Computed values

* tetragonal In [#139]: GGA-PBEsol average DOS within approximately ±0.2 eV of the Fermi level 0.472 states/eV per atom, stiffness matrix element C11 44.20 GPa, stiffness matrix element C12 46.50 GPa, stiffness matrix element C13 45.74 GPa, stiffness matrix element C33 44.17 GPa, stiffness matrix element C44 11.15 GPa [observed: C11 = 44.5 GPa (single crystal, 293 K), C12 = 40 GPa (single crystal), C13 = 40.5 GPa (single crystal, 293 K), C33 = 45.15 GPa (bct, single crystal, 300 K), C44 = 6.55 GPa (single crystal, 293 K)]
* rhombohedral B₅NP₄ [#160]: GGA-PBE calculated smallest valence-to-conduction band gap at the same k-point 0.905 eV
* tetragonal PbZrO₃ [#99]: GGA-PBEsol min. optical phonon freq. at Γ (imag. as negative) -56.97 cm⁻¹
* trigonal ordered Sn₀.₂₅Si₀.₇₅O₂ [#143]: HSE calculated smallest valence-to-conduction band gap at the same k-point 5.188 eV
* tetragonal Li₅Sn₇ [#107], keeping the Ir₅Sn₇ lattice: vdW-DF average DOS within approximately ±0.4 eV of the Fermi level 0.392 states/eV per atom
* cubic perovskite BaVO₃: DFT-LDA (remark: doubtful) magnetic moment per atom 0.05 μB per atom
* rhombohedral GaN [#166]: r²SCAN min. optical phonon freq. at Γ (imag. as negative) 127.3 cm⁻¹
* Be3ZnO3Se [Pm]: GGA-PBEsol minimum first-shell distance around Se 2.165 Å, d_max from Se to its first coordination shell 2.716 Å
* La4ZrSi2O12 [R-3], -0.8% biaxial strain in the (0001) plane: HSE06@PBE calculated band gap 6.23 eV
* orthorhombic ordered Mg₀.₇₅Zn₀.₂₅O [#65], -1.6% strain applied along the [010] axis: rigid-ion Morse (force field) (remark: without LO-TO splitting) highest-frequency Γ mode without LO–TO splitting 712 cm⁻¹
* tetragonal Au₃Se₂ [#99]: GGA-PBEsol calculated band gap 0.00 eV
* monoclinic Pb₂ZrGeN₄ [#8]: revPBE calculated smallest valence-to-conduction band gap at the same k-point 2.326 eV
* monoclinic In₂P₃ [#12]: GGA-PBEsol average In-site bond length (2 nearest neighbors) 2.730 Å
* monoclinic WMo₃Se₄Te₄ [#6], +1.5% equibiaxial strain in (001): rev-vdW-DF2 average volume per atom 23.5 Å³ per atom
* Ru, +1% equibiaxial strain in (0001): GFN1-xTB (tight binding) average volume per atom 14.3 Å³ per atom [observed: unstrained Ru (P63/mmc): volume = 13.55 Å³/atom (diffraction)]
* monoclinic ordered Ga₁.₅Al₀.₅O₃ [#8], -0.8% strain applied along the [010] axis: GFN1-xTB (tight binding) energy relative to the unstrained structure 0.393 meV/atom, uniaxial stress (tension positive) -1.439 GPa
* α-cristobalite-like CO2 [P41212]: GGA-PBE bulk modulus 127 GPa [observed: CO2 (I, Pa-3): bulk modulus = 6.1 GPa]
* monoclinic YNbO₄ [#4], -1.6% equibiaxial strain in (100): GGA-PBEsol energy relative to the unstrained structure 5.542 meV/atom, average in-plane stress (σxx + σyy)/2 (tensile > 0) -4.396 GPa
* γ-TiCu: PET-OMat-S (machine-learned potential) average volume per atom 14.3 Å³ per atom [observed: volume = 14.22 Å³/atom (diffraction)]
* monoclinic InAlO₃ [#9], +3% strain applied along the [010] axis: GGA-PBE conduction-band effective mass 0.38 m_e
* pyrochlore Sn₂Ta₂O₇: GGA-PBEsol (remark: doubtful: it includes the strain energy of another functional's geometry) ΔHf -2.37 eV per atom
* kesterite Cu₂ZnSnS₄: r²SCAN unit-cell edge length a 5.413 Å, lattice parameter c 10.82 Å, theoretical density 4.604 g cm⁻³, average nearest-neighbor distance ⟨dNN⟩ 2.322 Å, minimum first-shell distance around S 2.300 Å, d_max from S to its first coordination shell 2.437 Å [observed: a = 5.434, c = 10.85 Å (293 K, diffraction), density = 4.61 g/cm³ (tetragonal)]
* tetragonal PbSrTi₂O₆ [#123], keeping the BaSrTi₂O₆ lattice: PBE+U calculated smallest valence-to-conduction band gap at the same k-point 2.261 eV
* zinc-blende Si₀.₅Ge₀.₅ [#216], P = 2 GPa: DFT-LDA unit-cell edge length a 5.456 Å, theoretical density 4.120 g cm⁻³, average nearest-neighbor distance ⟨dNN⟩ 2.362 Å, minimum first-shell distance around Si 2.362 Å, d_max from Si to its first coordination shell 2.362 Å, volumetric strain -2.194 %
* Ba2HgB2O6 [R-3m], at 7.5 GPa: PBE+D3(BJ) calculated smallest valence-to-conduction band gap at the same k-point 1.845 eV
* tetragonal Tl₃GeF₇ [#127]: PBE+rVV10L calculated smallest valence-to-conduction band gap at the same k-point 3.486 eV
* tetragonal NaSi₅ [#113]: PET-OMat-S (machine-learned potential) stiffness matrix element C44 36.31 GPa, Poisson's ratio (Hill) 0.227, longitudinal sound velocity vl (polycrystalline) 7.288 km s⁻¹, vt (polycrystal) 4.329 km s⁻¹, Debye temperature ΘD from the average sound velocity 541.2 K
* rhombohedral ZnSiN₂ [#160], under biaxial strain of +2.4% in the (0001) plane, other dimensions fixed: GGA-PBEsol min. optical phonon freq. at Γ (imag. as negative) 167.2 cm⁻¹
* monoclinic SnSi₄C₂Ge₃ [#8], -2% strain applied along the [001] axis: GFN1-xTB (tight binding) average volume per atom 17.9 Å³ per atom
* beta-MgPd3 [Pm-3m]: EAM (force field) bulk modulus 130 GPa
* trigonal GeZr₃C₃Sn [#156], P = 6 GPa: PET-OMat-S (machine-learned potential) average volume per atom 17.6 Å³ per atom
* cubic MgZnGa₄O₈ [#216], keeping the MgZnAl₄O₈ lattice: SevenNet-l3i5 (machine-learned potential) shear modulus (VRH average) 69.32 GPa, aggregate Young's modulus Y (VRH) 191.0 GPa, stiffness matrix element C11 311.4 GPa, stiffness matrix element C12 234.4 GPa, stiffness matrix element C44 102.7 GPa, Poisson's ratio (Hill) 0.378